Calculated properties

compound	symmetry	experiment	theory	remark	formation energy [eV per atom]
Cu₄Ag₂Ni	I4mm	-	PET-OMat-S (machine-learned potential)	-	0.06
Pt₃CoGeSi₃	Pm	-	PET-OMat-S (machine-learned potential)	-	-0.58
Ga₂La	P6/mmm	formation enthalpy = -207 kJ/mol (298.15 K, liquid gallium solution calorimetry)	PBE	-	-0.70
NbTaK₂O₆	P4/mmm	-	RPBE	doubtful: it includes the strain energy of another functional's geometry	-2.40